First-principles data

Task: estimate the DFT-PBEsol result for inverse spinel Mg2TiO4 (Imma) (+3% biaxial strain in the (010) plane).
Answer: cell volume per atom 11 Å3/atom

Task: estimate the RPA@r²SCAN result for Mo₃Rh (Pm3̄n, no. 223).
Answer: E_f 0.0 eV per atom

Q: What does SCAN give for HgSc4P4Te (R3m) (remark: doubtful: it includes the strain energy of another functional's geometry)?
A: The E_f is -1.1 eV per atom.

Task: estimate the DFT (LDA) result for ordered GaP₀.₂Sb₀.₈ (I4̄, no. 82) (under 3 GPa pressure) (remark: doubtful: the result may owe much to the strain of another method's geometry).
Answer: computed band gap Eg 0.4 eV

Task: estimate the DFT-PBEsol result for Pb₃MgHg₂Te₆ (Cmmm, no. 65).
Answer: cell volume per atom 30 Å3/atom

Task: estimate the DFT-r2SCAN result for Ag₃HfCl₇ (Cm, no. 8).
Answer: computed minimum direct energy gap 3.146 eV

Task: estimate the TASK result for Li₂SrSe₂ (P3̄m1, no. 164).
Answer: direction-averaged hole mass mh (harmonic mean) 0.653 m_e

Task: estimate the r²SCAN+D3(BJ) result for Ta₂WSnS₈ (Cm, no. 8) (under 2 GPa pressure).
Answer: cell volume per atom 19 Å3/atom

Q: What does r²SCAN+D3(BJ) give for SrMgBi₄O₈ (Cm, no. 8)?
A: The density ρ is 7.608 g cm⁻³, the mean distance to the closest neighbouring atom is 2.078 Å, the a is 19.04 Å, the cell parameter along the b axis is 4.340 Å, the cell parameter along the c axis is 5.702 Å and the lattice parameter β (conventional cell) is 94.62 degrees.

Task: estimate the rSCAN result for Hf₂CTe (P6₃/mmc, no. 194).
Answer: cell volume per atom 17 Å3/atom

Q: What does r²SCAN+SOC give for V₇Ir (I4/mmm, no. 139)?
A: The cell volume per atom is 13 Å3/atom.

Q: What does PBEsol+DMFT give for V₅MoSi₂ (P4̄m2, no. 115)?
A: The largest long-lived d-shell local moment in the paramagnetic state is 0.254 μB, the maximum equal-time d-shell moment is 1.861 μB and the quasiparticle mass enhancement factor m*/mb is 1.258.

Task: estimate the DFT-r2SCAN result for ordered InP₀.₂₅As₀.₂₅Sb₀.₅ (Aem2, no. 39) (under 1 GPa pressure).
Answer: a 8.848 Å, cell parameter along the b axis 8.825 Å, cell parameter along the c axis 12.43 Å, density ρ 5.534 g cm⁻³, mean distance to the closest neighbouring atom 2.640 Å and minimum distance from As to its nearest neighbors 2.626 Å

Task: estimate the MACE-MPA-0 (machine-learned potential) result for Ru₃Ir₄Co (Amm2, no. 38) (-1.5% uniaxial deformation along [100]).
Answer: cell volume per atom 14 Å3/atom

Task: estimate the MACE-MPA-0 (machine-learned potential) result for Pb₂ZnTcO₆ (I4/m, no. 87) (remark: without LO-TO splitting).
Answer: maximum zone-center phonon frequency (no LO-TO splitting) 679 cm^-1

Task: estimate the MACE-MPA-0 (machine-learned potential) result for GeSi₁₂C (R3m, no. 160).
Answer: modulus of rigidity (Hill average) 45.49 GPa, polycrystalline Young's modulus (Hill) 116.3 GPa, c11 154.9 GPa, c12 57.22 GPa, c13 47.41 GPa and c33 175.6 GPa

Task: estimate the DFT-HSE06 result for La₄NbAs₂Te (P2/m, no. 10) (lattice fixed to that of La₄SbAs₂Te) (remark: doubtful: the run may have ended in a false, metastable or unconverged electronic or spin state).
Answer: average DOS within approximately ±0.2 eV of the Fermi level 0.599 states/eV per atom, modulus of rigidity (Hill average) 21.92 GPa and polycrystalline Young's modulus (Hill) 57.42 GPa

Q: What does DFT (LDA) give for La₄GeZrO₁₀ (Amm2, no. 38) (lattice fixed to that of La₄HfZrO₁₀)?
A: The computed band gap Eg is 2.7 eV.

Q: What does r²SCAN+rVV10 give for epsilon-Ti₂N (biaxially strained by +1.2% in the (110) plane)?
A: The average DOS within approximately ±0.2 eV of the Fermi level is 0.467 states/eV per atom.

Task: estimate the DFT-HSE06 result for Sc3Hf2NbIr6 (Cmmm).
Answer: average DOS within approximately ±0.4 eV of the Fermi level 0.493 states/eV per atom

Q: What does HISS give for BaSrCaFeO₆ (P4₂/mmc, no. 131)?
A: The net spin moment is 0.4 Bohr magnetons per atom.

Q: What does DFT-PBEsol give for FeCo₄Sn₅ (P4/mmm, no. 123)?
A: The average DOS within approximately ±0.2 eV of the Fermi level is 0.791 states/eV per atom, the spin polarisation near the Fermi level is -41.66 % and the largest local magnetic moment (spin contribution) is 1.155 μB.

Q: What does DFT-HSE06 give for Mg2CdHg2Te5 (F222)?
A: The cell volume per atom is 35 Å3/atom.

Q: What does PET-MAD-S 1.6 (machine-learned potential) give for WTiSi₂ (Pmn2₁, no. 31) (biaxially strained by -2.4% in the (010) plane) (remark: doubtful: it relaxed to a cell whose proportions differ from the given one's by over 8%)?
A: The ΔE vs. the undeformed cell is 17.25 meV per atom and the mean in-plane stress (negative in compression) is -8.121 GPa.

Task: estimate the PBEsol+DMFT result for Mn₂Co₃Ge (P3̄m1, no. 164) (under 6 GPa pressure).
Answer: largest long-lived d-shell local moment in the paramagnetic state 3.331 μB and maximum equal-time d-shell moment 3.529 μB

Q: What does DFT-PBEsol give for Sc₂Al₃SiGe (P1̄, no. 2) ((001) biaxial strain, ε∥ = +4.5%, ε⊥ = 0)?
A: The average DOS within approximately ±0.4 eV of the Fermi level is 0.338 states/eV per atom, the ΔE vs. the undeformed cell is 44.74 meV per atom and the mean in-plane stress (negative in compression) is 8.246 GPa.

Task: estimate the DFT-r2SCAN result for UIn3 (Pm-3m).
Answer: average DOS within approximately ±0.4 eV of the Fermi level 0.523 states/eV per atom, modulus of rigidity (Hill average) 44.45 GPa, polycrystalline Young's modulus (Hill) 109.9 GPa, largest local magnetic moment (spin contribution) 2.562 μB, isotropic Poisson ratio (VRH) 0.236 and isotropic aggregate VP 3.633 km/s
As measured, it has an ordered moment of 1 μB (for U).

Q: What does rVV10 give for V₂Cr₂Al₅ (Immm, no. 71) (biaxially strained by +2% in the (001) plane)?
A: The net spin moment is 0.2 Bohr magnetons per atom.

Q: What does SCAN give for Fe₆O (P3̄1m, no. 162)?
A: The average DOS within approximately ±0.2 eV of the Fermi level is 0.707 states/eV per atom, the spin polarisation near the Fermi level is -72.79 % and the largest local magnetic moment (spin contribution) is 2.898 μB.

Task: estimate the DFT-PBEsol result for TaW2C (Cmmm).
Answer: density ρ 16.61 g cm⁻³, mean distance to the closest neighbouring atom 2.119 Å, a 4.549 Å, cell parameter along the b axis 8.287 Å, cell parameter along the c axis 2.974 Å and average nearest-neighbor distance at the 2-coordinate W site 2.067 Å

Q: What does DFT-r2SCAN give for Ta₂GaC MAX phase?
A: The average DOS within approximately ±0.2 eV of the Fermi level is 0.357 states/eV per atom.

Task: estimate the PET-OMat-S (machine-learned potential) result for Pt₂Si₃ (P6₃/mmc, no. 194) (+0.5% uniaxial deformation along [112̄0]).
Answer: cell volume per atom 16 Å3/atom